Calculated properties

HISS predicts that Fe3Al2 (Fdd2) has a magnetization M of 1.53 Bohr magnetons per atom.
r2SCAN gives the (001) surface of B-Ta2O5 (C2/c) (10.7 Å film) a valence band maximum below the vacuum level of 8.72 eV.
PBEsol gives a neutral vacancy on the Si sublattice (V(Si)) (site 1 of 2) in BaSrMg2Si2 (P4mm) (24-site supercell) a DOS near EF (about ±0.4 eV) of 0.400 states/eV per atom.
HSE06 predicts that a neutral vacancy on the Se sublattice (V(Se)) in a sheet of PtSe2Br2 (20-site supercell) (remark: doubtful) has a valence band maximum below the vacuum level of 6.58 eV.
PBEsol gives a (100) slab of MgMnPd6 (I4mm) (film 7.8 angstroms in thickness) an average nearest-neighbor distance of 2.677 Å, a film thickness t from the outermost nuclear positions of 6.010 Å and a minimum nearest-neighbour distance of 2.634 Å.
PBEsol predicts that the (11-20) surface of PbRuTeO6 (P312) (5.3 Å film) has an EA of 5.21 eV.
PET-OMat-S (machine-learned potential) gives the (001) surface of BiMnO3 (Pnma) (5.4 Å film) a surface formation energy of 0.47 J/m2.
r2SCAN predicts that a (001) slab of SrGeN2 (P2_1/c) (film 10.5 angstroms in thickness) has a valence band maximum below the vacuum level of 3.34 eV.
HISS gives the (11-20) surface of PdNiIn3 (P-3m1) (8.9 Å film) a workfunction of 4.45 eV.
r2SCAN predicts that Tl3GaS4 (I422) has a heat of formation of -0.20 eV/atom.
MS-PBEl gives a Li atom occupying a Mg lattice site (Li(Mg)) (site 5 of 5) in Mg15Y (P-6m2) (sublattice concentration 1/30) a DOS near EF (about ±0.4 eV) of 0.465 states/eV per atom.
mBJ predicts that SrZnO2 (P3_121) has a computed VBM–CBM gap of 4.01 eV. When SrZnO2 (Pnma) is measured, the band gap is 3.95 eV (nanostructure, optical absorption edge).
HSE06 gives a neutral vacancy on the N sublattice (V(N)) (site 2 of 3) in In5AlN3As3 (Cm) (36-site supercell) a DOS near EF (about ±0.4 eV) of 0.091 states/eV per atom.
rVV10 predicts that a neutral Sn-on-Pt antisite defect (Sn(Pt)) (site 1 of 2) in TiSnPt2Se8 (P3m1) (36-site supercell) has a DOS near EF (about ±0.4 eV) of 0.293 states/eV per atom.
HISS predicts that a neutral Y-on-Mn antisite in YMn2Ge2 (I4/mmm) (25-atom cell) has a DOS near EF (about ±0.4 eV) of 0.232 states/eV per atom, a spin polarisation in the vicinity of the Fermi level of -23.87 %, a net spin magnetisation per cell of 35.02 μB and a largest local spin magnetic moment μ_spin of 4.151 μB.
PBEsol predicts that a Zn atom occupying a Ga lattice site (Zn(Ga)) (site 1 of 2) in MnGa2S2Se2 (C2) (sublattice concentration 1/10) has a net spin magnetisation per cell of 24 μB and a largest local spin magnetic moment μ_spin of 4.074 μB.